DFT results

Calculations on Gd2CuO4 in I4/mmm (on the lattice of Pr2CuO4) with PW91 yield a maximum site-projected spin moment of 6.883 μB.
Calculations on KNiGa₃O₆ (potassium nickel gallium oxide) in P1̄ with r²SCAN yield a maximum site-projected spin moment of 1.690 μB.
Calculations on EuPbS₂ (europium lead sulfide) in R3̄m (biaxially strained by -3% in the (0001) plane) with GGA-PBE yield a maximum site-projected spin moment of 6.579 μB, an E(ε) − E(0) of 12.70 meV atom⁻¹ and a mean biaxial stress (tension positive) of -2.513 GPa.
Calculations on Y₄Mn₃Ga₁₆ intermetallic in P4/mmm with GGA-PBE yield a maximum site-projected spin moment of 2.230 μB.
With HSE, we obtain for Gd2GaAlO6 in R3 a maximum site-projected spin moment of 6.848 μB.
Calculations on CsVBr₃ (cesium vanadium bromide) in P6₃/mmc (biaxially strained by +3% in the (101̄0) plane) with HSE06+D3(BJ) (remark: not the ground state) yield a maximum site-projected spin moment of 2.564 μB. In the lab, unstrained CsVBr3 (CsNiCl3 type, P63/mmc) shows an ordered moment of 1.87 μB (for V, neutron diffraction).
Calculations on La3Re2O10 in C2/m (-0.75% biaxial strain in the (001) plane) with LAK yield a maximum site-projected spin moment of 0.352 μB.
With GGA-PBEsol, we obtain for a 2D sheet of CoCl₂ (cobalt dichloride) (+1.5% uniaxial strain along the shortest lattice vector, other dimensions fixed) a maximum site-projected spin moment of 2.470 μB, an E(ε) − E(0) of 0.401 meV atom⁻¹ and a uniaxial membrane stress (negative in compression) of 0.445 N/m.
Calculations on MnBr₂ (manganese dibromide) in R3̄m with LDA (VWN) (remark: not the ground state) yield a maximum site-projected spin moment of 4.477 μB. Experiment gives MnBr2 (trigonal, P-3m1) an ordered moment of 5 μB (for Mn, 1.35 K).
Calculations on rutile-type cobalt difluoride (biaxially strained by +0.8% in the (001) plane) with HSE03 yield a maximum site-projected spin moment of 2.788 μB. In experiments on unstrained CoF2 (P42/mnm), the ordered moment is 2.57 μB (for Co, at a low temperature).
Calculations on InMnO3 in P63/mmc (on the lattice of InCoO3) with GGA-PBE (remark: doubtful) yield a maximum site-projected spin moment of 3.377 μB. As measured, unstrained InMnO3 (hexagonal manganite, P63cm) has an ordered moment of 3.25 μB (for Mn, 1.5 K, neutron powder diffraction).
Calculations on Cs₃CoBr₅ (cesium cobalt bromide) in I4/mcm (+2% (001) biaxial strain, out-of-plane dimension fixed) with rSCAN yield a maximum site-projected spin moment of 2.463 μB.